How well do first-principles methods describe C5H4IN2O2Rh (P21/c)?

Volume: calculated: r2SCAN+rVV10 14.35 Å³/atom | lab: 15.09 Å³/atom (180 K, diffraction)